Calculated properties

compound	space group	system	method	remark	result	experiment
B2 rhodium aluminide	Pm-3m, no. 221	-	DFT-PBEsol	-	calculated density 8.214 g/cc; mean nearest-neighbor separation 2.574 Å; lattice parameter a 2.972 Å; ⟨d<sub>NN</sub>⟩ (Al site, 8-fold coordination) 2.574 Å	density 8.1 g/cm³ (X-ray), a = 2.986 Å (CsCl type)
rutile germanium dioxide	P4<sub>2</sub>/mnm, no. 136	-2.4% isotropic strain within the (001) plane	DFT-PBEsol	-	lowest ω<sub>opt</sub>(Γ) (< 0 if imaginary) 136.6 1/cm	-
TaMo<sub>2</sub>	I4/mmm, no. 139	-	DFT-PBE	-	second-order elastic constant C<sub>13</sub> 153.4 GPa; second-order elastic constant C<sub>33</sub> 402.9 GPa; second-order elastic constant C<sub>44</sub> 98.68 GPa; VRH Poisson's ratio 0.301; speed of sound (longitudinal, polycrystalline) 5.556 km/s; polycrystalline shear wave velocity 2.964 km/s	-
osmium monosilicide	Pm-3m, no. 221	-	DFT-PBEsol	-	VRH Poisson's ratio 0.305; speed of sound (longitudinal, polycrystalline) 5.958 km/s; polycrystalline shear wave velocity 3.157 km/s; Debye temperature from elastic constants 450.4 K	-
silver bismuth sulfide	R-3m, no. 166	-	DFT-PBE	-	hole effective mass (harmonic mean over directions) 0.261 m₀	-
β-PdCu	-	-1% uniaxial strain parallel to [110]	MACE-MPA-0 (machine-learned potential)	-	elastic strain energy 0.392 meV/atom; axial stress under uniaxial loading (tensile positive) -0.871 GPa	-
CaSe	P63/mmc	-	PET-OMAD-S (machine-learned potential)	without LO-TO splitting	highest-frequency Γ mode without LO–TO splitting 208 1/cm	CaSe (Fm-3m): highest zone-centre phonon 168 cm⁻¹ (single crystal, infrared reflection)
orthorhombic SiS2	Ibam	+3.6% uniaxial strain along [100], other dimensions held	MACE-MPA-0+D3(BJ) (machine-learned potential)	-	elastic strain energy 1.340 meV/atom; axial stress under uniaxial loading (tensile positive) 0.447 GPa	-
alpha-tin	-	-0.5% isotropic strain within the (001) plane	DFT-PBEsol	-	calculated density 5.688 g/cc; mean nearest-neighbor separation 2.824 Å; shortest Sn–X distance (X in the first shell) 2.824 Å; longest Sn bond length in the first coordination shell 2.824 Å	unstrained Sn (grey tin, Fd-3m): density 5.75 g/cm³ (293 K)
In<sub>2</sub>ScN<sub>3</sub>	P-3m1, no. 164	-	DFT-PBEsol	without LO-TO splitting	highest-frequency Γ mode without LO–TO splitting 585 1/cm	-
wurtzite zinc oxide	-	(0001) plane strained biaxially by +2%, remaining dimensions unchanged	DFT-HSE06	-	computed band-gap energy 2.4 eV	unstrained ZnO (wurtzite, P63mc): band gap 3.4 eV (300 K)
c-boron nitride	-	-	DFT-PBE	-	hole effective mass (harmonic mean over directions) 0.523 m₀; shear modulus (VRH average) 381.6 GPa; Young's modulus (Voigt–Reuss–Hill average) 852.8 GPa; second-order elastic constant C<sub>11</sub> 779.5 GPa; second-order elastic constant C<sub>12</sub> 167.5 GPa; second-order elastic constant C<sub>44</sub> 442.2 GPa	shear modulus 405 GPa (cubic (c-BN)), Young's modulus 909 GPa (cubic (c-BN)), C11 820 GPa, C12 190 GPa (cubic, 298 K), C44 480 GPa
Ni<sub>2</sub>ZrSi<sub>2</sub>	I4/mmm, no. 139	-	DFT (LDA)	-	density of states N(E) averaged over approximately E<sub>F</sub> ± 0.2 eV 0.565 states/eV per atom	-
Na<sub>2</sub>HgO<sub>2</sub>	I4/mmm, no. 139	(001) plane strained biaxially by -4.5%, remaining dimensions unchanged	PBE+D3	doubtful	electron effective mass 0.53 m₀	-
hexagonal tantalum diboride	-	pressurized to 8 GPa	DFT-PBE	-	mean atomic volume 9 Å³/atom	TaB2 (P6/mmm) at ambient pressure: volume 8.81 Å³/atom (diffraction)
2H-zinc sulfide	-	pressurized to 5 GPa	DFT-PBEsol	-	lattice parameter a 3.711 Å; c 6.104 Å; calculated density 4.446 g/cc; mean nearest-neighbor separation 2.278 Å; shortest S–X distance (X in the first shell) 2.278 Å; longest S bond length in the first coordination shell 2.279 Å	ZnS (wurtzite 2H, P63mc) at ambient pressure: density 4.089 g/cm³ (X-ray density); ZnS (wurtzite, P63mc) at ambient pressure: a = 3.811, c = 6.234 Å (300 K)